{"formula": "MgZn3O4", "sg": "Pm", "case": "+3% shear strain between [100] and [001]", "xc": "PBE", "effective mass of electrons [m_e]": 0.21}
{"formula": "HfZrGeSiSe8", "sg": "I-4, No. 82", "xc": "PBE", "density of electronic states g(E) within roughly 0.4 eV on either side of the Fermi level [states/eV per atom]": 0.277}
{"formula": "GeHfO3", "sg": "Pm-3m", "case": "on the lattice of GeTiO3", "xc": "PBEsol", "lowest ω_opt(Γ) (< 0 if imaginary) [1/cm]": -309.2}
{"formula": "Ti2IrPdSi4", "sg": "Pm, No. 6", "case": "+1.5% (001) biaxial strain", "xc": "PBE", "density of electronic states g(E) within roughly 0.2 eV on either side of the Fermi level [states/eV per atom]": 0.561, "total energy per atom referenced to zero strain [meV atom⁻¹]": 2.422, "average in-plane stress (tensile positive) [GPa]": 1.829}
{"formula": "Ru3Ni", "sg": "Pmmm, No. 47", "case": "P = 2.5 GPa", "xc": "PET-OMat-S (machine-learned potential)", "cell volume per atom [Å^3/atom]": 13.0}
{"formula": "Pb2HfNbO6", "sg": "P4/mmm, No. 123", "case": "-3% uniaxial deformation along [100]", "xc": "LDA", "cell volume per atom [Å^3/atom]": 13.0}
{"formula": "Ti4PdPt3Sn4", "sg": "P-43m, No. 215", "case": "using the Ti4PdPt3Ge4 cell parameters", "xc": "GLLB-SC", "effective mass of electrons [m_e]": 0.88}
{"formula": "SrPbF4", "sg": "R-3m, No. 166", "case": "+2% (0001) biaxial strain", "xc": "PBE", "cell volume per atom [Å^3/atom]": 17.7}
{"formula": "Hf2TiO6", "sg": "P-3m1, No. 164", "case": "P = 10 GPa", "xc": "CHGNet 0.3.0 (machine-learned potential)", "cell volume per atom [Å^3/atom]": 10.0}
{"formula": "WMoSi2C4", "sg": "P3m1, No. 156", "case": "P3m1-ordered, unlike-pair fraction 30%", "xc": "SevenNet-l3i5 (machine-learned potential)", "cell volume per atom [Å^3/atom]": 11.6}
{"formula": "HfSnS2Se2", "case": "two-dimensional crystal, isotropic in-plane strain of +6%", "xc": "HSE06", "calculated direct band gap [eV]": 0.729}
{"formula": "delta′-Ti2N", "sg": "I41/amd", "case": "+0.75% biaxial strain in the (001) plane", "xc": "PBEsol", "strain perpendicular to the (001) plane [%]": -0.435}
{"formula": "cubic ZnS", "xc": "PBE0@PBE", "calculated direct band gap [eV]": 4.149, "lab value": "band gap 3.6 eV (sphalerite, at Γ)"}
{"formula": "WC-type NbN", "case": "+0.75% (0001) biaxial strain", "xc": "SCAN", "cell volume per atom [Å^3/atom]": 10.9, "lab value": "unstrained NbN (P-6m2): volume 10.44 Å³/atom (diffraction)"}
{"formula": "HfZr2TiO8", "sg": "I-42m, No. 121", "xc": "r2SCAN", "calculated band gap [eV]": 3.85}
{"formula": "ordered Ge0.5Sn0.5C", "sg": "R3m, No. 160", "case": "+0.8% uniaxial deformation along [0001]", "xc": "PBE", "density of electronic states g(E) within roughly 0.2 eV on either side of the Fermi level [states/eV per atom]": 0.076, "total energy per atom referenced to zero strain [meV atom⁻¹]": 0.843, "tension-positive uniaxial stress [GPa]": 2.240}
{"formula": "CoCu", "sg": "P-6m2, No. 187", "xc": "PBEsol", "formation enthalpy [eV atom⁻¹]": 0.16}
{"formula": "TiTaO4", "sg": "Cmc2_1, No. 36", "xc": "PBEsol", "density of electronic states g(E) within roughly 0.4 eV on either side of the Fermi level [states/eV per atom]": 0.332, "spin polarisation near the Fermi level [%]": 68.41, "largest local spin magnetic moment μ_spin [μ_B]": 0.737}
{"formula": "ordered W0.125Mo0.875", "sg": "P2/m, No. 10", "case": "shear strain of +1.2% between the [001] and [010] directions", "xc": "PET-OMat-S (machine-learned potential)", "total energy per atom referenced to zero strain [meV atom⁻¹]": 0.773, "τ [GPa]": 1.290}
{"formula": "NaLiTa2S6", "sg": "R32, No. 155", "xc": "PBEsol", "formation enthalpy [eV atom⁻¹]": -0.96}
{"formula": "MgCd2Zn3O6", "sg": "Cm, No. 8", "case": "+2.4% (100) biaxial strain", "xc": "r2SCAN", "calculated band gap [eV]": 0.97}
{"formula": "Ti2Ta2Ru5Al", "sg": "Amm2", "case": "+1% uniaxial strain along [001]", "xc": "r2SCAN", "remark": "doubtful", "density of electronic states g(E) within roughly 0.2 eV on either side of the Fermi level [states/eV per atom]": 0.299}
{"formula": "Y2PN", "sg": "P4/mmm, No. 123", "xc": "MACE-MPA-0 (machine-learned potential)", "cell volume per atom [Å^3/atom]": 19.0}
{"formula": "Ta2VCN2", "sg": "Amm2, No. 38", "xc": "PET-OMat-S (machine-learned potential)", "formation enthalpy [eV atom⁻¹]": -0.85}
{"formula": "MnRuAs", "sg": "P-62m, No. 189", "xc": "PBE", "density of electronic states g(E) within roughly 0.2 eV on either side of the Fermi level [states/eV per atom]": 0.470, "spin polarisation near the Fermi level [%]": -36.18, "largest local spin magnetic moment μ_spin [μ_B]": 3.596}
{"formula": "PbSiBi2", "sg": "P3m1, No. 156", "xc": "AM05+SOC", "remark": "doubtful", "density of electronic states g(E) within roughly 0.2 eV on either side of the Fermi level [states/eV per atom]": 0.315}
{"formula": "hcp Ir", "case": "-1% (0001) biaxial strain", "xc": "PET-MAD-S 1.6 (machine-learned potential)", "cell volume per atom [Å^3/atom]": 14.2, "lab value": "unstrained Ir (Fm-3m): volume 14.15 Å³/atom (diffraction)"}
{"formula": "AuCu3-type ScIn3", "case": "-1.2% uniaxial deformation along [111]", "xc": "PBEsol", "lowest ω_opt(Γ) (< 0 if imaginary) [1/cm]": 90.60}
{"formula": "L11 NiCu", "xc": "PBEsol", "cell volume per atom [Å^3/atom]": 10.7}
{"formula": "B1 CrN", "case": "-3% uniaxial deformation along [111]", "xc": "PBEsol", "remark": "not the ground state", "cell volume per atom [Å^3/atom]": 8.3, "lab value": "unstrained CrN (Fm-3m): volume 8.92 Å³/atom (diffraction)"}
{"formula": "AuInSe2", "sg": "P3m1", "xc": "PET-MAD-S 1.6 (machine-learned potential)", "elastic stiffness constant C44 [GPa]": 4.67}
{"formula": "PbHgSeTe", "sg": "R3m, No. 160", "case": "P = 2 GPa", "xc": "PBE", "density of electronic states g(E) within roughly 0.2 eV on either side of the Fermi level [states/eV per atom]": 0.182, "mean Fermi velocity ⟨v_F⟩ [10⁵ m/s]": 5.054}